Simulation summary

Compound, Space group, Case, Theory, Remark, Result, experiment
Os9O10, #2, -, MACE-MPA-0 (machine-learned potential), -, B0 165 GPa, -
Ag2ZnSnS4, #40, -, PBEsol, -, mean atomic volume 22.3 Å3/atom, -
K2MoOCl5, #107, -, LAK, -, maximum spin magnetic moment on a single atom 0.904 μB, -
KScS2, #194, -, r2SCAN, -, effective mass of electrons 0.74 m_e, -
PuGe2, #191, -, LDA, not the ground state, theoretical energy band gap 0.00 eV, -
Ti2Ni4ZnAl, P-3m1, -, PBEsol, -, mean atomic volume 12.8 Å3/atom, -
In3GaN4, I-42m, -, r2SCAN, -, B0 151 GPa, -
Fe4CoGe2, #166, -, BEEF-vdW, -, net magnetic moment μ 1.25 μB/atom, -
TiNb2NiCu6, #99, -, AM05, -, formation enthalpy 0.02 eV per atom, -
Nb2SeS, #8, +1% (001) biaxial strain, PET-MAD-S 1.6 (machine-learned potential), -, mean atomic volume 17.0 Å3/atom, -
NaPb3Ta2O9, #164, -, r2SCAN, -, mean atomic volume 13.9 Å3/atom, -
CsRbCu4Cl4I2, #6, -, LDA, -, effective mass of electrons 0.34 m_e, -
monoclinic Ga2S3, Cc, -, PET-OMat-S (machine-learned potential), -, mean atomic volume 22.9 Å3/atom, "volume = 21.34 Å³/atom (294 K, diffraction)"
In7GaAs4Sb4, #6, -, r2SCAN, -, formation enthalpy -0.29 eV per atom, -
V7Fe, I4/mmm, -, r2SCAN+rVV10, -, mean atomic volume 12.6 Å3/atom, -
Pd2Co3Ni2, R3m, -, PBEsol, -, theoretical energy band gap 0.00 eV, -
Zr2Co2Au, #71, -, PET-OMat-S (machine-learned potential), -, formation enthalpy -0.39 eV per atom, -
La3FeO6, Cmc21, spins ferromagnetic, PBEsol, -, net magnetic moment μ 0.50 μB/atom, -
EuRuC2, #63, -, PBE+U, -, formation enthalpy 0.05 eV per atom, -
LuYAsSb, #160, -, HSE06, without LO-TO splitting, highest Γ-point phonon frequency 185 1/cm, -
YScC3N6, #8, -, PBE0, -, theoretical energy band gap 3.96 eV, -
CdI2-type TiTe2, -, "ε_[11-20] = +1%, uniaxial", r2SCAN+rVV10, -, mean density of states in a window of roughly ±0.2 eV centred on EF 0.417 states/eV per atom; mean Fermi velocity ⟨vF⟩ 4.018 10⁵ m/s, -
IrB, #187, -, WC, -, mean density of states in a window of roughly ±0.2 eV centred on EF 0.406 states/eV per atom; mean Fermi velocity ⟨vF⟩ 4.411 10⁵ m/s, -
BeMgGe2P4, #82, lattice parameters set to BeCdGe2P4 values, HSE06, -, theoretical energy band gap 1.98 eV, -
rhombohedral Sb2Te3, -, shear strain of +1.2% between the [11-20] and [1-100] directions, optPBE-vdW, -, strain-induced change in total energy 0.380 meV/atom; τ_shear 0.295 GPa, -
Cu2InBi, #25, -, HSE06, without LO-TO splitting, highest Γ-point phonon frequency 188 1/cm, -
Al4CO4, #36, +2% (001) biaxial strain, G0W0+BSE, -, refractive index at 589 nm including excitonic effects 1.861, "unstrained Al4CO4 (orthorhombic): refractive index = 2.01 (at 589 nm, greatest principal value)"
YAg2Si2, #139, -, PET-OMAD-S (machine-learned potential), -, B0 105 GPa, -
SrMg2Ag2, #139, -, PBEsol, -, calculated density 4.837 g/cc; nearest-neighbor distance averaged over all atoms 2.911 angstrom; a-axis lattice constant 4.381 angstrom; length of lattice vector c 12.59 angstrom; average of the 5 shortest interatomic distances from the Ag site 2.803 angstrom, -
ScAg3As2O8, #12, -, HSE06, -, effective mass of electrons 0.39 m_e, -
HfSTe, P21/m, -, rMS-RPBEl, -, mean density of states in a window of roughly ±0.2 eV centred on EF 0.085 states/eV per atom, -
SeO2, P212121, at 1 GPa, r2SCAN0, -, theoretical minimum direct energy gap 5.924 eV, -